{"formula": "Sb4S5", "sg": "P21", "xc": "r2SCAN+rVV10", "net moment [μB per atom]": 0.00}
{"formula": "Heusler Pd2MnGe", "sg": "Fm-3m", "xc": "r²SCAN", "largest atomic moment [μB]": 4.11, "magnetisation [T]": 0.85, "size of the spin polarisation at Fermi level [%]": 6, "lead of parallel spins over the best other order [meV per magnetic atom]": 29, "measured": "saturation moment per atom 0.8 μB"}
{"formula": "LuAgTe2", "sg": "P3m1", "xc": "G0W0 from r2SCAN (with r2SCAN's spin-orbit coupling added)", "calculated least direct gap by G0W0 with spin-orbit coupling [eV]": 2.41, "calculated excess of the least direct gap over the band gap by G0W0 with spin-orbit coupling [eV]": 0.55}
{"formula": "SrCdS2", "sg": "Pnma", "xc": "r²SCAN", "shear modulus [GPa]": 27, "Young's modulus [GPa]": 68}
{"formula": "ordered Hf0.5Ti0.5N", "sg": "P4/mmm", "xc": "r²SCAN", "bulk modulus [GPa]": 283}
{"formula": "InGeTe3", "sg": "R-3", "xc": "r2SCAN+rVV10", "energy of formation [eV per atom]": -0.27}
{"formula": "YZr4N6", "sg": "C2/m", "xc": "r2SCAN, for the best-conducting or the mean polarisation", "energy of the lowest plasmon for the best-conducting or the mean polarisation [eV]": 1.42}
{"formula": "Y4GaGe3", "sg": "Pmm2", "xc": "r²SCAN", "volume [Å³ per atom]": 23.0}
{"formula": "ordered ScSe0.75S0.25", "sg": "Cmmm", "xc": "r2SCAN+rVV10", "net moment [μB per atom]": 0.00}
{"formula": "HfRh", "sg": "Pm-3m", "xc": "r²SCAN", "energy of formation [eV per atom]": -0.89, "measured": "formation enthalpy -191.6 kJ/mol (experimental value quoted from Topor and Kleppa)"}
{"formula": "Mg2CdZnS4", "sg": "I-42m", "xc": "HSE06", "calculated least direct gap [eV]": 3.50}
{"formula": "Sr3Ga2P4", "sg": "C2/c", "xc": "AMSET without the carriers' screening of phonons (r2SCAN's bands fitted to HSE06's, with spin-orbit coupling)", "share of polar phonons in the pure crystal's scattering of holes at 600 K [%]": 99, "ratio of the best axis's peak power factor with holes at 600 K by AMSET to the worst axis's at that doping": 2.7, "peak power factor with holes at 600 K by AMSET along the best axis [μW/(cm K²)]": 6.2, "conductivity with 10¹⁹ holes per cm³ at 600 K by AMSET [S/cm]": 30, "mobility with 10¹⁹ holes per cm³ at 600 K by AMSET [cm²/(V s)]": 18}
{"formula": "body-centered cubic sulfur(VI) fluoride(110) surface", "xc": "r2SCAN+rVV10", "surface energy [J/m²]": 0.07}
{"formula": "Ti2Mo2C3", "sg": "C2/m", "xc": "linear response in r2SCAN", "electron-phonon coupling λ": 0.35}
{"formula": "ε-silver vanadium oxide", "sg": "C2/m", "case": "gap: HSE06, wavelength: 589, thickness: 500", "xc": "r2SCAN+D4 with independent particles and HSE06's gap", "spread of the onset of absorption between polarisations [eV]": 0.38, "absorption coefficient at 589 nm [per μm]": 4.05, "limiting solar efficiency of a film 500 nm thick [%]": 15.5, "electronic permittivity by independent particles": 6.31}
{"formula": "BiRhTe", "sg": "P213", "xc": "HSEsol", "energy of formation [eV per atom]": -0.60}